SevenNet-0 (machine-learned potential) run on Mg4MoW3N8 (Imm2) finished: volume per atom = 9.9 Å^3/atom
SevenNet-l3i5 (machine-learned potential) run on rhombohedral Ca4Pt4SiGe3 (R3) finished: volume per atom = 22.7 Å^3/atom
DFT (LDA) run on orthorhombic BaPbHf2O6 (Imm2) finished: volume per atom = 13.7 Å^3/atom
DFT-r2SCAN run on tetragonal LaAg2CdIn (P4/mmm) finished: volume per atom = 24.6 Å^3/atom
DFT-r2SCAN run on orthorhombic CuBiS2 (Fdd2) finished: volume per atom = 22.3 Å^3/atom [measured: CuBiS2 (Pnma): volume = 21.85 Å³/atom (diffraction)]
r2SCAN+D3(BJ) run on Sb4As2Te3S (Cm) finished: volume per atom = 29.3 Å^3/atom
r2SCAN+D3(BJ) run on monoclinic TaW2S4Se2 (Cm) finished: volume per atom = 19.2 Å^3/atom
DFT-r2SCAN run on In2AsPS4Se4 (C2) finished: volume per atom = 27.6 Å^3/atom
DFT-HSE06 run on tetragonal BaPb3Se4 (P4/mmm) finished: volume per atom = 31.2 Å^3/atom
DFT-PBEsol run on monoclinic Sr2Ir2Sn (C2/c) finished: volume per atom = 24.1 Å^3/atom
PET-OMat-S (machine-learned potential) run on tetragonal K2RuCl4Br2 (I4/mmm) finished: volume per atom = 29.1 Å^3/atom
PET-OMat-S (machine-learned potential) run on tetragonal RbCuMnS2 (I-4m2) finished: volume per atom = 22.2 Å^3/atom
MACE-MPA-0 (machine-learned potential) run on orthorhombic NiPd3Cu2Sn2 (Pmmm) finished: volume per atom = 15.3 Å^3/atom
DFT-PBEsol run on tetragonal Rb2In3 (I4/mmm) finished: volume per atom = 36.6 Å^3/atom
rev-vdW-DF2 run on monoclinic InGaSSe (Cm) finished: volume per atom = 24.0 Å^3/atom
DFT-r2SCAN run on rhombohedral FeNi6 (R-3) finished: volume per atom = 10.7 Å^3/atom
DFT-r2SCAN run on monoclinic SiGeC3 (Cm) finished: volume per atom = 10.2 Å^3/atom
GAM run on AgNi2Pd2Sn (Imm2) finished: volume per atom = 16.0 Å^3/atom
DFT-HSE06 run on cubic V3Te (Pm-3n) finished: volume per atom = 14.2 Å^3/atom
DFT-PBEsol run on orthorhombic TaCo (Cmcm) finished: volume per atom = 13.7 Å^3/atom
DFT-PBEsol run on SrMgAu2Ga2 (P-3m1) finished: volume per atom = 21.0 Å^3/atom
DFT (LDA) run on monoclinic CdPbAsSb (Cm) finished: volume per atom = 31.6 Å^3/atom
MACE-MPA-0 (machine-learned potential) run on orthorhombic PBr5 (phosphorus(V) bromide) (Pbcm) finished: volume per atom = 40.7 Å^3/atom [measured: volume = 32.83 Å³/atom (diffraction)]
HSEsol run on rhombohedral Al2MoW4 (R-3m) finished: volume per atom = 15.3 Å^3/atom